| formula | space group | method | remark | result | observed |
|---|---|---|---|---|---|
| spinel CoGa2O4 | - | r²SCAN+U | - | calculated smallest valence-to-conduction band separation at the same k-point 2.94 eV | - |
| LaCuOS | P4/nmm | HSE06 | - | calculated smallest valence-to-conduction band separation at the same k-point 2.89 eV | band gap = 3.1 eV (ZrCuSiAs type) |
| Li3Ni2O2F3 | I4/mmm | B3LYP | - | calculated smallest valence-to-conduction band separation at the same k-point 4.52 eV; density 4.26 g/cm3 | - |
| Cu2MnTe2 | C2/c | HSE06 | - | calculated smallest valence-to-conduction band separation at the same k-point 0.97 eV | - |
| Li6CdSe4 | P-42m | HSEsol | - | calculated smallest valence-to-conduction band separation at the same k-point 3.01 eV; density 3.64 g/cm3; formation energy with respect to competing phases 44 meV atom⁻¹ | - |
| K2LiSbS3 | Cc | PBE | - | calculated smallest valence-to-conduction band separation at the same k-point 2.65 eV | - |
| SrSm2BeO5 | Pna2_1 | HSE06 | 4f levels left out | calculated smallest valence-to-conduction band separation at the same k-point 5.46 eV | - |
| Li3VO4 | P-43m | HSE06 | - | calculated smallest valence-to-conduction band separation at the same k-point 5.55 eV | Li3VO4 (Pmn21): optical gap = 3.87 eV (single crystal, UV-visible transmission edge) |
| BaSb2O6 | P-31m | HSE06 | - | calculated smallest valence-to-conduction band separation at the same k-point 5.01 eV; density 5.58 g/cm3; formation energy with respect to competing phases -181 meV atom⁻¹ | - |
| BaMgF4 | I4_1/a | r²SCAN0 | - | calculated smallest valence-to-conduction band separation at the same k-point 10.21 eV; density 4.06 g/cm3; formation energy with respect to competing phases 90 meV atom⁻¹ | BaMgF4 (Cmc21): optical gap = 9.5 eV (absorption onset from transmission and excitation spectra), density = 4.5 g/cm³ |
| BaMgSiS4 | Ama2 | HSE06 | - | calculated smallest valence-to-conduction band separation at the same k-point 4.36 eV | - |
| LuTaO4 | I4_1/a | HSE06 | - | calculated smallest valence-to-conduction band separation at the same k-point 6.15 eV | - |
| Al(OH)F2 | C2/c | HSE06 | - | calculated smallest valence-to-conduction band separation at the same k-point 7.77 eV | - |
| K3Au3P2 | R-3m | HSE06 | - | calculated smallest valence-to-conduction band separation at the same k-point 1.63 eV | - |
| RbLuO2 | R-3m | r²SCAN+rVV10 | - | calculated smallest valence-to-conduction band separation at the same k-point 4.06 eV | - |
| Cu3(NH3)4Br4 | I4/m | HSE06 | - | calculated smallest valence-to-conduction band separation at the same k-point 2.51 eV; density 3.02 g/cm3 | Cu3(NH3)4Br4 (I4/mmm): density = 3.12 g/cm³ (single crystal, X-ray density, X-ray diffraction) |